DFT results

In experiments on Hg2Pt (P4/mmm), the volume is 21.33 Å³/atom (diffraction). Hg2Pt (P4/mmm, no. 123) was studied in vdW-DF2, where its cell volume per atom equals 25.4 Å³ per atom.